DFT results

When Li4Nb4SO7 (space group No. 8) (biaxially strained by +2.25% in the (001) plane, cell otherwise fixed) is calculated with DFT (PBEsol), the electron effective mass is 2.69 m_e.
We ran TM on ZrNb3Pt8 (space group No. 71) (remark: doubtful: it includes the strain energy of another functional's geometry) and found that its heat of formation is -0.73 eV atom⁻¹.
We ran MS-B86bl on MgTi2O4 (space group Cmcm) (+3% biaxial strain in the (001) plane, other dimensions held) and found that its electronic DOS in a window of about ±0.4 eV centered on the Fermi energy is 0.459 states/eV per atom.
We ran DFT (PBEsol) on Ti4ZrFe5 (space group P4/mmm) and found that its average volume per atom is 13.0 Å³/atom.
We ran HSE06+D3 on CO2 (carbon dioxide) (space group No. 60) and found that its average volume per atom is 15.8 Å³/atom. When CO2 (Pa-3) is measured, the volume is 14.82 Å³/atom (150 K, diffraction).
We ran DFT (r2SCAN) on Nb3Mn5Co3Zn (space group No. 156) (remark: doubtful) and found that its electronic DOS in a window of about ±0.4 eV centered on the Fermi energy is 0.984 states/eV per atom, its spin polarization P close to the Fermi level is -4.59 %, its isotropic shear modulus μ (Hill approximation) is 56.82 GPa, its Young's modulus (Voigt–Reuss–Hill average) is 147.0 GPa, its elastic stiffness constant C11 is 208.6 GPa and its elastic stiffness constant C12 is 73.61 GPa.
We ran DFT (r2SCAN) on Ti4CoCu8Al3 (space group No. 123) (P = 4 GPa) and found that its computed band-gap energy is 0.00 eV.
We ran DFT (PBEsol) on ScInGaNiO6 (space group No. 146) and found that its average volume per atom is 10.7 Å³/atom.
When Mo2Cr2C3 (space group No. 12) (uniaxial strain ∥ [010]: -1.5%) is calculated with SevenNet-l3i5 (machine-learned potential), the average volume per atom is 10.9 Å³/atom.
When Mn2HfMoO8 (space group No. 65) is calculated with DFT (PBEsol), the heat of formation is -2.26 eV atom⁻¹.
When K6AsBi (space group No. 187) is calculated with hybrid DFT (HSE06), the average volume per atom is 41.7 Å³/atom.
We ran DFT (r2SCAN) on Li2HgSnS2Te2 (space group No. 40) and found that its heat of formation is -0.62 eV atom⁻¹.
When MgCdGe2As4 (space group No. 1) is calculated with hybrid DFT (HSE06), the average volume per atom is 25.0 Å³/atom.
When Ta5Cu3 (space group No. 123) is calculated with DFT (PBEsol), the electronic DOS in a window of about ±0.2 eV centered on the Fermi energy is 0.722 states/eV per atom.
When MgLa2SnO6 (space group R-3) is calculated with WC, the computed minimum direct band gap is 3.954 eV.
When Y2Co5P2 (space group No. 123) is calculated with DFT (LDA), the magnetic moment is 0.06 μB per atom.
We ran HSE06+D3 on C24H18N6 (space group No. 2) (+2.4% equibiaxial strain in (010)) and found that its computed minimum direct band gap is 0.604 eV.
When Ba3SrPd4Te4 (space group No. 5) (-0.75% equibiaxial strain in (010)) is calculated with DFT (PBEsol) (remark: doubtful: the gap is so narrow that the bands may be inverted), the electron effective mass is 0.17 m_e.
We ran DFT (r2SCAN) on A15 trivanadium silicide (applied [110]–[001] shear of +0.75%) and found that its average nearest-neighbor distance is 2.410 Å, its smallest first-neighbour distance of silicon is 2.617 Å and its longest center-to-vertex distance in the Si coordination polyhedron is 2.618 Å.
When La2FeRhGe4 (space group No. 38) (+1.5% equibiaxial strain in (010)) is calculated with DFT (PBEsol), the average volume per atom is 19.7 Å³/atom.
We ran PET-OMat-S (machine-learned potential) on CoAuAl (space group F-43m) (remark: not the ground state) and found that its elastic stiffness constant C11 is 96.38 GPa, its elastic stiffness constant C12 is 113.8 GPa and its elastic stiffness constant C44 is -12.49 GPa.
We ran r2SCAN+D3(BJ) on Ta2Te3 (space group No. 12) (-0.5% equibiaxial strain in (001)) and found that its longest center-to-vertex distance in the Te coordination polyhedron is 2.887 Å and its relative change in the (001) interplanar spacing is 0.117 %.
When NbWMo (space group C2/m) (at 4 GPa) is calculated with DFT (r2SCAN), the longest center-to-vertex distance in the Mo coordination polyhedron is 2.772 Å and the volume change is -1.508 %.
We ran DFT (LDA) on K2MnCl4Br2 (space group No. 139) (uniaxial strain ∥ [001]: +2.4%) and found that its electron effective mass is 0.67 m_e.
We ran DFT (PBEsol) on CuBi2PbO6 (space group No. 146) and found that its average volume per atom is 13.9 Å³/atom.
We ran DFT (PBEsol) on C3Si7 (space group No. 8) (+1.6% equibiaxial strain in (001)) and found that its electronic DOS in a window of about ±0.2 eV centered on the Fermi energy is 0.126 states/eV per atom, its total energy per atom referenced to zero strain is 5.352 meV per atom and its mean in-plane normal stress in the tension-positive convention is 4.018 GPa.
We ran DFT (PBEsol) on YbCl2 (ytterbium dichloride) (space group No. 58) and found that its bulk modulus is 27 GPa.
When Mg2HfBiO6 (space group No. 146) is calculated with DFT (r2SCAN), the unit-cell parameter a is 5.364 Å, the unit cell dimension c is 14.35 Å, the ρ_calc is 7.411 g/cm3 and the average nearest-neighbor distance is 2.056 Å.
When Ag5Se2Cl (space group No. 12) (+1.6% equibiaxial strain in (001)) is calculated with DFT (r2SCAN), the hole conductivity effective mass (directional harmonic mean) is 0.716 m_e, the total energy per atom referenced to zero strain is 2.699 meV per atom and the mean in-plane normal stress in the tension-positive convention is 1.278 GPa.
When CaRuN3 (space group No. 63) is calculated with DFT (PBEsol), the average volume per atom is 13.4 Å³/atom.
When C4H7I2NS2 (space group No. 9) (P = 5 GPa) is calculated with r2SCAN+D3(BJ) (remark: doubtful), the electron effective mass is 5.29 m_e.
We ran B3PW91 on BaBiCuTe3 (space group No. 63) and found that its energy at which optical absorption first reaches 10 per micrometre is 2.485 eV, its reflectivity at 589 nm is 34.37 %, its index of refraction at 589 nm is 3.834, its absorption index k at 589 nm is 0.021, its index of refraction at 193 nm is 1.504 and its absorption index k at 193 nm is 2.064.